{"compound": "rhombohedral Rb2CaSnCl6", "space_group": "R3, No. 146", "system": "Tl on the Rb site (site 1 of 2), 1 in every 6 substituted", "method": "PBE", "unit-cell parameter a [Å]": 7.762, "lattice parameter c [Å]": 18.87, "doped-site bond distance d_avg, averaged over the 6 nearest neighbours [Å]": 3.322, "volume change per atom [%]": -0.141}
{"compound": "monoclinic H4MnO2Cl2", "space_group": "C2/m, No. 12", "system": "Br on the Cl site, 1 in every 8 substituted", "method": "r2SCAN", "remark": "not the ground state", "unit-cell parameter a [Å]": 7.415, "cell length b [Å]": 8.688, "lattice parameter c [Å]": 3.707, "doped-site bond distance d_avg, averaged over the 2 nearest neighbours [Å]": 2.271, "volume change per atom [%]": 1.945}
{"compound": "orthorhombic Ni2Si", "measured": "a = 5.009 Å (powder, X-ray diffraction, on the paper's own axes), density 7.21 g/cm³ (290 K)", "method": "PBEsol", "unit-cell parameter a [Å]": 4.905, "cell length b [Å]": 3.708, "lattice parameter c [Å]": 7.005, "ρ [g/cc]": 7.585, "avg. NN distance r_NN [Å]": 2.302, "min. internuclear distance [Å]": 2.293}
{"compound": "InGa5N6", "space_group": "P3m1", "system": "Si substituting for Ga (site 1 of 5), 1 in 15", "method": "r2SCAN", "unit-cell parameter a [Å]": 3.230, "lattice parameter c [Å]": 16.00, "doped-site bond distance d_avg, averaged over the 4 nearest neighbours [Å]": 1.789, "volume change per atom [%]": -0.392}
{"compound": "Sb4Se3Te3", "space_group": "P-1", "method": "rVV10", "unit-cell parameter a [Å]": 4.261, "cell length b [Å]": 7.386, "lattice parameter c [Å]": 10.23}
{"compound": "trigonal Cd5HgTe6", "space_group": "P3m1, No. 156", "method": "LDA", "unit-cell parameter a [Å]": 4.548, "lattice parameter c [Å]": 22.25}
{"compound": "clausthalite (PbSe)", "measured": "a = 6.124 Å (halite, 298 K), density 8.15 g/cm³ (cubic)", "method": "PBEsol", "unit-cell parameter a [Å]": 6.097, "ρ [g/cc]": 8.385, "avg. NN distance r_NN [Å]": 3.049, "average nearest-neighbor distance around Pb (CN = 6) [Å]": 3.049}
{"compound": "YTaS6", "space_group": "Pm", "method": "r²SCAN+D3(BJ)", "unit-cell parameter a [Å]": 5.114, "cell length b [Å]": 3.547, "lattice parameter c [Å]": 9.168, "ρ [g/cc]": 4.647, "avg. NN distance r_NN [Å]": 2.321, "cell angle beta (conventional cell) [deg]": 96.71}